Calculated properties

With PBEsol, we obtain for CaMg2CdTeSe3 (space group Immm, orthorhombic) a formation energy per atom of -1.09 eV/atom.
Calculations on YTaN2O (space group Pmc2_1, orthorhombic) with optB86b-vdW (remark: doubtful: it includes the strain energy of another functional's geometry) yield a formation energy per atom of -2.16 eV/atom.
Calculations on BiNbO4 (space group I4_1/a, tetragonal) with SCAN+rVV10 (remark: doubtful: it includes the strain energy of another functional's geometry) yield a formation energy per atom of -2.32 eV/atom.
With r²SCAN, we obtain for Cu4TeSeS2 (space group P1, triclinic) a formation energy per atom of -0.09 eV/atom.
With SevenNet-0+D3(BJ) (machine-learned potential), we obtain for Sr2P2O7 (space group C2/m, monoclinic) a formation energy per atom of -2.85 eV/atom.
With HSE06, we obtain for SrVSbO6 (space group Cm, monoclinic) (remark: doubtful: it includes the strain energy of another functional's geometry) a formation energy per atom of -2.22 eV/atom.
Calculations on LaPtNi3Pd (space group Imma, orthorhombic) with PBEsol yield a formation energy per atom of -0.46 eV/atom.
With BEEF-vdW, we obtain for Ir2CoAl4 (space group R-3m, rhombohedral) a formation energy per atom of -0.74 eV/atom.
With SCAN, we obtain for Zn4STe3 (space group P-43m) (remark: doubtful: it includes the strain energy of another functional's geometry) a formation energy per atom of -0.55 eV/atom.
With PBEsol, we obtain for BaPbF6 (space group R-3) a formation energy per atom of -2.74 eV/atom.
With PBEsol, we obtain for Ba2Sr2RhAu (space group P-4m2, tetragonal) a formation energy per atom of -0.30 eV/atom.
Calculations on Ni2SnAs (space group Pmmn, orthorhombic) with LDA (remark: doubtful: it includes the strain energy of another functional's geometry) yield a formation energy per atom of -0.37 eV/atom.
With HSE06, we obtain for Rh3Pt12Cu (space group P4/mmm, tetragonal) a formation energy per atom of -0.04 eV/atom.
Calculations on Cs2NiH4 (space group I4/mmm, tetragonal) with HSE06 yield a formation energy per atom of -0.27 eV/atom.
With PBEsol, we obtain for Ni2AgCuIn8 (space group P422, tetragonal) a formation energy per atom of -0.09 eV/atom.
Calculations on Sc2Te3 (space group R-3c, rhombohedral) with LDA (remark: doubtful: it includes the strain energy of another functional's geometry) yield a formation energy per atom of -1.20 eV/atom.
With LDA, we obtain for Pd3Ag8 (space group C2/m, monoclinic) (remark: doubtful: it includes the strain energy of another functional's geometry) a formation energy per atom of -0.02 eV/atom.
In the lab, Fe2O3 (R-3c) shows a formation enthalpy of -823 kJ/mol, or -1.706 eV/atom (hexagonal hematite, thermochemical tables). With HSE06, we obtain for hematite (Fe2O3) (remark: doubtful: it includes the strain energy of another functional's geometry) a formation energy per atom of -1.66 eV/atom.
With LDA, we obtain for Al5P2Sb3 (space group R3m, rhombohedral) (remark: doubtful: it includes the strain energy of another functional's geometry) a formation energy per atom of -0.29 eV/atom.
With SOGGA, we obtain for Ru3Ir2Ni (space group P3m1) (remark: doubtful: it includes the strain energy of another functional's geometry) a formation energy per atom of 0.04 eV/atom.
Calculations on Sc3Cu2Ga9 (space group Immm, orthorhombic) with optB88-vdW (remark: doubtful: it includes the strain energy of another functional's geometry) yield a formation energy per atom of -0.38 eV/atom.
With HSE06, we obtain for Cs2NaVO4 (space group P2_1/m, monoclinic) a formation energy per atom of -2.23 eV/atom.
Calculations on CdAlInO4 (space group Imma, orthorhombic) with SCAN+rVV10 yield a formation energy per atom of -2.24 eV/atom.
Calculations on La4Zn2In (space group R-3m, rhombohedral) with WC (remark: doubtful: it includes the strain energy of another functional's geometry) yield a formation energy per atom of -0.18 eV/atom.
Calculations on Mo4As5P (space group Cm, monoclinic) with LDA (remark: doubtful: it includes the strain energy of another functional's geometry) yield a formation energy per atom of -0.34 eV/atom.
With HSE06, we obtain for NbTe4 (space group P4/mcc, tetragonal) a formation energy per atom of -0.39 eV/atom.
With r²SCAN, we obtain for AmI2 (space group P21/c) (remark: doubtful: it includes the strain energy of another functional's geometry) a formation energy per atom of -1.73 eV/atom.
Calculations on SrCuZnGe2 (space group P4/nmm) with r2SCAN+SOC yield a formation energy per atom of -0.37 eV/atom.
Calculations on YHfCu4 (space group P4/mmm, tetragonal) with r2SCAN+SOC yield a formation energy per atom of -0.14 eV/atom.
Calculations on Mg2PtPd3 (space group Cmmm, orthorhombic) with HSE06 (remark: doubtful: it includes the strain energy of another functional's geometry) yield a formation energy per atom of -0.72 eV/atom.
Calculations on Ti2VO4 (space group Fdd2, orthorhombic) with PBEsol yield a formation energy per atom of -2.66 eV/atom.
Calculations on Cd4S3Se (space group Cm) with PBEsol yield a formation energy per atom of -0.60 eV/atom.